First-principles data

* tetragonal intermetallic RuRh2Pt (space group #119): r2SCAN+SOC mean atomic volume 14.0 Å^3/atom
* tetragonal intermetallic TaMo3 (space group #129): HSE06 mean atomic volume 16.0 Å^3/atom
* orthorhombic intermetallic RuGa2 (space group #70), at 3 GPa: PBEsol mean atomic volume 13.7 Å^3/atom
* hexagonal niobium nickel boride (NbNiB) (space group #189): PBEsol mean atomic volume 10.8 Å^3/atom [expt.: NbNiB (Cmcm): volume 11.41 Å³/atom (diffraction)]
* rhombohedral gold tin antimonide (Au2SnSb) (space group #166), -0.75% biaxial strain in the (11-20) plane: PBEsol mean atomic volume 22.4 Å^3/atom
* rhombohedral francium potassium fluoride (FrKF2) (space group #166): PET-MAD-S 1.6 (machine-learned potential) mean atomic volume 24.5 Å^3/atom
* tetragonal intermetallic BaMgAg2Al (space group #119): AM05 mean atomic volume 24.3 Å^3/atom
* tetragonal intermetallic BaPtSn3 (space group #107): LAK mean atomic volume 28.5 Å^3/atom
* trigonal Hf6N2O (space group #162), at 2.5 GPa: AM05 mean atomic volume 14.7 Å^3/atom
* orthorhombic AlBNP (space group #25): r²SCAN mean atomic volume 11.2 Å^3/atom
* tetragonal intermetallic ZrVW (space group #129): vdW-DF2 mean atomic volume 18.4 Å^3/atom
* rhombohedral cobalt iodide (CoI3) (space group #148): rVV10 mean atomic volume 31.5 Å^3/atom
* rock-salt gallium nitride (space group #225): HISS mean atomic volume 9.1 Å^3/atom [expt.: GaN (P63mc): volume 11.52 Å³/atom (diffraction)]
* HfRuCoAl (space group F-43m): PET-OMat-S (machine-learned potential) mean atomic volume 14.5 Å^3/atom
* Ba2ZrNbO6 (space group Fm-3m), at 2 GPa: SevenNet-0 (machine-learned potential) mean atomic volume 14.7 Å^3/atom
* monoclinic BeCu2GeTe2Se2 (space group #5): PBEsol mean atomic volume 22.4 Å^3/atom
* SnTl2Se2O8 (space group R-3m): SevenNet-l3i5 (machine-learned potential) mean atomic volume 17.8 Å^3/atom
* monoclinic ordered Zr2Fe2Al0.5Ga0.5 (space group #12): WC mean atomic volume 15.7 Å^3/atom
* tetragonal tungsten palladium nickel germanide (WPdNi2Ge2) (space group #99): PBEsol mean atomic volume 13.4 Å^3/atom
* orthorhombic intermetallic RhIn2 (space group #36), +3% uniaxial strain along [001]: PBEsol mean atomic volume 21.8 Å^3/atom
* rhombohedral lithium silver chloride (Li4AgCl5) (space group #160), +1% uniaxial strain along [1-100]: r²SCAN mean atomic volume 21.6 Å^3/atom
* Ti3InN (space group Pmmm): PET-OMAD-S (machine-learned potential) mean atomic volume 14.7 Å^3/atom
* tetragonal ordered CsLiSe0.5Te0.5 (space group #99): PBEsol mean atomic volume 30.9 Å^3/atom
* Mg3Cd2Se5 (space group I-4m2): r²SCAN mean atomic volume 27.3 Å^3/atom